Ruddlesden–Popper Sr3V2O7 (I4/mmm); DFT-PBE; magnetic moment 0.1 μB per atom
CoBe₃CsF₉ (P6̄c2); PBE+U; volume 15 Å³ per atom
SnZnN₂ (P6̄m2); DFT-PBEsol; volume 13 Å³ per atom
epsilon-SnCu₃ (Pmmn), biaxially strained by -2.4% in the (001) plane; DFT (LDA); volume 13 Å³ per atom; vs observed: unstrained SnCu3 (Pmmn): volume 14.05 Å³/atom (diffraction)
CsPt2Se3 (R-3m), +1% biaxial strain in the (0001) plane; DFT (LDA); volume 27 Å³ per atom
CoPt2NiSi4 (Pm); rev-vdW-DF2; volume 14 Å³ per atom
Zn₇MgO₈ (P3m1), biaxially strained by -3% in the (0001) plane; PET-OMAD-S (machine-learned potential); energy relative to the unstrained cell 14.39 meV/atom; mean in-plane stress, positive in tension -6.576 GPa
ZrCu (Pm3̄m), +1% strain along the [110] axis, no transverse cell relaxation; DFT (LDA); density of states within about 0.2 eV of the Fermi level 1.292 states/eV per atom; mean Fermi velocity 3.197 10⁵ m/s; energy relative to the unstrained cell 1.103 meV/atom; uniaxial stress, positive in tension 1.981 GPa
InGa₃P₃Sb (Pmm2); PET-OMAD-S (machine-learned potential); formation energy -0.2 eV per atom
rutile MgF₂, biaxially strained by +1.5% in the (001) plane; DFT-PBE; theoretical smallest direct gap 6.743 eV; vs observed: unstrained MgF2 (P42/mnm): band gap 12.4 eV (reflectance)
zinc-blende AlP (F-43m), -3% uniaxial strain along [110]; r2SCAN+D3(BJ); volume 20 Å³ per atom
B2 RuTi (Pm3̄m); DFT-PBE; density 8.460 g/cm³; mean distance to the nearest neighbour 2.668 Å; lattice constant a 3.081 Å; mean distance from the Ru site to its 8 nearest neighbours 2.668 Å; vs observed: a = 3.06 Å (CsCl type)